First-principles data

Mg₄Rh₃Cu(100) slab in I4/mmm, 6.6 Å thin film by HISS => E_vac − EF 4.3 eV
Cs2ZrCl6 in Fm-3m, neutral Zr interstitial, 36-atom cell by LAK (remark: doubtful: the moment doesn't fit the electron count, so bands are partly filled on this k-mesh) => M_tot per cell 2.502 Bohr magnetons, largest single-site spin moment (m_max) 1.381 Bohr magnetons
UO2 in Fm-3m, neutral O interstitial, 24-atom cell by SCAN+rVV10 => M_tot per cell 14 Bohr magnetons, largest single-site spin moment (m_max) 1.935 Bohr magnetons
ScPdAuZn in F4̄3m by mTASK => calculated bandgap energy 0.0 eV
SrCaZn₂As₃ in P1̄, neutral vacancy on the arsenic sublattice (V_As) (7-fold site), 28-atom supercell, referenced to the pure elements by PET-OMat-S+D3(BJ) (machine-learned potential) => energy of formation 2.6 eV
Ba₂Au₃Zn₄Sn in P4̄m2, neutral carbon interstitial (Cᵢ), supercell size: 30 atoms by BEEF-vdW => density of electronic states g(E) within roughly 0.4 eV on either side of the Fermi level 0.436 states/eV per atom
In₆GaAs₂PSb₄ in Cm by PET-MAD-S 1.6+D3(BJ) (machine-learned potential) => longitudinal sound velocity vl (polycrystalline) 3.835 km/s, polycrystalline transverse sound velocity 2.073 km/s, θD from the mean sound velocity 221.4 K
Zr₆IrBiSb in P6̄ by HSE06 => calculated bandgap energy 0.0 eV
Sc4HfN5 in Immm, (010) surface, 6.7 Å film by PBEsol => γ_surf 1.5 J m-2
CsInBr₃(101̄0) slab in R3̄, 7.0 Å thin film by HSE06 => valence band maximum below the vacuum level 5.4 eV
Y₅PdTe₄, (110) slab, about 13 Å thick, orientation given in the ordered crystal's axes, with selenium in place of the outermost tellurium by PBEsol => average distance from each atom to its closest neighbor 2.821 angstrom, geometric thickness (center to center of the outermost atoms) 11.79 angstrom, separation between a replacement atom and the closest atom in the rest of the thin film 2.840 angstrom
Co₂Pt₂Ni₅ in C2/m by r2SCAN => bulk modulus K 221 GPa
La4Fe4Si3Ge5 in Cm by HSE06 => density of electronic states g(E) within roughly 0.4 eV on either side of the Fermi level 0.358 states/eV per atom
Rh₂AgSn₂, (100) slab, film thickness ~11 Å, plane indexed on the ordered lattice by HSE06 => calculated bandgap energy 0.0 eV
MgTe in R3m, phosphorus substituting for tellurium (P_Te) (site 3 of 3), 1 in every 12 substituted by HSE06 (remark: doubtful: a hybrid seldom loses a moment, so this one has probably kept a false state from its start) => calculated largest eigenvalue gap in the neighborhood of the Fermi level 3.135 eV, calculated energy of the lowest unoccupied state relative to the highest occupied state 0.000 eV, M_tot per cell 0.000 Bohr magnetons, largest single-site spin moment (m_max) 0.000 Bohr magnetons; vs experiment: undoped MgTe (phase not stated): band gap = 3.49 eV
Ba₂Ca₂Sn₂As₃P in Cm by r2SCAN => hole conductivity effective mass (directional harmonic mean) 0.326 m₀, mixing energy relative to BaCaSnAs₂ and BaCaSnP₂ in the Cmc21 structure 6.709 meV atom⁻¹
CrN2 in P63/mmc, neutral O interstitial, 54-atom cell, N-rich by HSE06 (remark: doubtful: it includes the strain energy of another functional's geometry) => energy of formation 5.4 eV
Au₅Zn₂Ga₂, (001) slab, film thickness ~10 Å, plane indexed on the ordered lattice by PBEsol => E_vac − EF 4.5 eV
Sc₂Pt₄AlGe(010) slab in Amm2, 8.8 Å thin film by r2SCAN => E_vac − EF 4.1 eV
Sr₂SI₂ in C2/m by vdW-DF-C09 => mean atomic volume 36 Å³ per atom
ScRh₃C in Pm3̄m, neutral rhodium on the scandium site (Rh_Sc), supercell size: 35 atoms by HSE06 (remark: doubtful: the moment doesn't fit the electron count, so bands are partly filled on this k-mesh) => calculated energy of the lowest unoccupied state relative to the highest occupied state 0.000 eV, M_tot per cell 2.75 Bohr magnetons, largest single-site spin moment (m_max) 1.660 Bohr magnetons
Y₈ZnAs₃Te₄ in R3̄m by r2SCAN => cell length a 8.435 angstrom, lattice constant c 21.13 angstrom
RbKBrI in P4/mmm, neutral vacancy on the iodine sublattice (V_I), 32-atom supercell, referenced to the pure elements by r2SCAN (remark: doubtful: it includes the strain energy of another functional's geometry) => energy of formation 3.9 eV
ZrTi₃Ge₂(100) slab in I4mm, 5.6 Å thin film by HSE06 => calculated bandgap energy 0.0 eV
YAgCuIn in F4̄3m, neutral copper on the silver site (Cu_Ag), 32-atom supercell, referenced to the pure elements by PBEsol => energy of formation 0.1 eV
AsP₃ in R3 by r2SCAN => second-order elastic constant C44 40.48 GPa, VRH Poisson's ratio 0.267, longitudinal sound velocity vl (polycrystalline) 4.744 km/s, polycrystalline transverse sound velocity 2.675 km/s, θD from the mean sound velocity 322.9 K
Pd₅AgSn₃(101̄0) slab in P6₃/mcm, 13.7 Å thin film by r2SCAN => E_vac − EF 4.7 eV
Rh4CoGa5 in P4/mmm, (110) surface, 6.3 Å film by r2SCAN => magnetic moment per atom 0.1 μB/atom
TiTe₂ in P6₃mc, isolated sheet, layer count 3 by r2SCAN+D3(BJ) => E_vac − EF 5.0 eV; vs experiment: TiTe2 (1T-CdI2 type, P-3m1): work function = 5.5 eV ((001) face, very-low-energy electron diffraction)
Y3Pt in Pnma, (001) surface, 9.7 Å film by r2SCAN+rVV10 => γ_surf 1.4 J m-2
WMoTe4 in Cmm2, sheet, 2 layers by r2SCAN => average electron effective mass 0.41 m₀
Fe₄Co₄SiGe₃ in Pm by PET-OMat-S (machine-learned potential) => bulk modulus K 160 GPa